Simulation summary

MnGa2TeSe3 [P1] by r2SCAN+rVV10 → mean force-constant self-term for Mn 99 N/m, mean force-constant self-term for Ga 147 N/m, mean force-constant self-term for Te 121 N/m, mean force-constant self-term for Se 124 N/m
HfGeO4 [I41/amd] by DFT-r2SCAN → V/N 12 Å3/atom [experiment: HfGeO4 (I41/a): volume = 10.34 Å³/atom (diffraction)]
LaBiO3 [#148] by DFT-r2SCAN → E_hull 84 meV/atom, cohesive energy 5.40 eV/atom, ρ_calc 7.60 g/cc, heat of formation with spin-orbit effects included -2.368 eV/atom
Li2Pd [#191] by r2SCAN with spin–orbit coupling (remark: The undoped crystal's own electrons and holes change the coefficient by 10 μV/K or more up to 10²¹ per cm³ at 300 K, up to 10²¹ at 600 K and up to 10²¹ at 900 K, and the second set's often at heavier doping and lower temperature too. Those values, of which some even have their sign reversed, hang on the overlap, and on giving electrons and holes the same relaxation time. HSE06 gives these bands no gap) → intrinsic thermopower at 300 K -3 uV/K, intrinsic thermopower at 600 K -7 uV/K, intrinsic thermopower at 900 K -10 uV/K